Ba1 P2 Zn2 in I4/mmm | HSEsol | cell volume per atom: 20.7 Å3/atom; vs measured: volume 21.37 Å³/atom (diffraction)
Ni2SiTe4 in R-3m | r2SCAN+rVV10 | cell volume per atom: 21.9 Å3/atom
Ca3 La1 Li2 N4 Ni2 in P-4 | r2SCAN | cell volume per atom: 15.5 Å3/atom
Ga1 Sc1 Se1 Te2 in P-3 | r2SCAN+rVV10 | cell volume per atom: 28.6 Å3/atom